Simulation summary

PBE+D3(BJ) run on trigonal RbAgI2 in P-3m1, no. 164 finished: computed minimum vertical band gap = 2.230 eV
DFT (PBE) run on zinc-blende gallium monoarsenide finished: lattice parameter a = 5.748 Å, density ρ = 5.059 g/cm^3, average nearest-neighbor distance = 2.489 Å, smallest separation between any gallium atom and another atom = 2.489 Å [observed: a = 5.65 Å (300 K), density 5.32 g/cm³ (semi-insulating)]
DFT (PBE) run on monoclinic TaNb3C2N2 in Cm, no. 8, -2% axial strain in the [010] direction finished: D(E) averaged from about 0.2 eV below to about 0.2 eV above EF = 0.415 states/eV per atom
DFT (PBE) run on PtHg in P4/mmm finished: atomic volume = 18.1 Å³ per atom [observed: volume 16.88 Å³/atom (diffraction)]